Simulation summary

Formula; Symmetry; System; Theory; Remark; Result; expt.
MgGa2HfO6; R3; -; PBEsol; -; calculated lowest direct bandgap 3.665 eV; -
C3S8; P-1; at 1 GPa; HSE06+D3(BJ); -; calculated lowest direct bandgap 2.505 eV; -
CdGe2O2Cl2; C2/m; -; HSE06; -; calculated lowest direct bandgap 3.325 eV; -
C2H6Zn; P2_1/c; at 8 GPa; GW (G0W0 from r²SCAN); -; calculated lowest direct bandgap 6.386 eV; -
BaPbSn2O6; Amm2; +1% equibiaxial strain in (001); AM05; -; calculated lowest direct bandgap 1.690 eV; -
Y2WO6 (yttrium oxytungstate); C2/m; -; MN12-L; -; calculated lowest direct bandgap 2.770 eV; -
Mg2In2S3Te2; P-3m1; -; rev-vdW-DF2; -; calculated lowest direct bandgap 1.259 eV; -
C5H5NTe3; P-1; +2.4% equibiaxial strain in (001); HSE06+D3(BJ); -; calculated lowest direct bandgap 0.985 eV; -
C3H6N8; P-1; at 1 GPa; HSEsol; -; calculated lowest direct bandgap 5.251 eV; -
Li2CdSi; F-43m; fixed Li2ZnSi cell; mTASK; -; calculated lowest direct bandgap 1.446 eV; -
LiBa2CuAs2; P-6m2; -; GW (G0W0 from HSE06); -; calculated lowest direct bandgap 1.175 eV; -
SeS (selenium monosulfide); C2; -; HSE06+D3(BJ); -; calculated lowest direct bandgap 2.514 eV; -
Sb2S3 (diantimony trisulfide); R-3c; -; rMGGAC; -; calculated lowest direct bandgap 1.163 eV; Sb2S3 (Pnma): smallest direct gap 1.72 eV (single crystal, optical absorption)
CsTlZn2P2; P-3m1; -; LDA; doubtful: the gap is so narrow that the bands may be crossed or inverted; calculated lowest direct bandgap 0.584 eV; -
WMoAs2Br2; P3m1; -1% equibiaxial strain in (0001); TASK; -; calculated lowest direct bandgap 1.194 eV; -
Mg4SnSiO8; P3m1; -2% uniaxial strain along [1-100]; LDA; -; calculated lowest direct bandgap 3.006 eV; -
In6WO12; R-3; under biaxial strain of +2.4% in the (10-10) plane, other dimensions fixed; r²SCAN; -; calculated lowest direct bandgap 2.420 eV; -
gamma-TaNO; -; -1.6% equibiaxial strain in (100); HSE06; -; "calculated lowest direct bandgap 3.571 eV; strain energy per atom 8.441 meV atom⁻¹; mean in-plane stress (negative in compression) -6.110 GPa"; unstrained TaNO (C2/m): smallest direct gap 2.59 eV (powder, optical)
C14H10; P21; at 4 GPa; LDA; -; calculated lowest direct bandgap 2.447 eV; -
USrO4; R-3m; -; HSE06; -; "calculated lowest direct bandgap 3.919 eV; harmonic average of the effective mass of holes over crystal directions 1.474 m_0"; -
Ag5Te2Cl; C2/m; -; AM05; -; calculated lowest direct bandgap 1.381 eV; -
Pb3STeSe; C2/m; -1.2% equibiaxial strain in (100); HSE06; -; "calculated lowest direct bandgap 0.853 eV; harmonic average of the effective mass of holes over crystal directions 0.135 m_0; strain energy per atom 1.830 meV atom⁻¹; mean in-plane stress (negative in compression) -0.829 GPa"; -
KSrSb; P6_3/mmc; -; SCAN+rVV10; -; calculated lowest direct bandgap 0.979 eV; -
Sn3Zr2SSe9; P3m1; -; GW (G0W0 from HSE06); -; calculated lowest direct bandgap 1.545 eV; -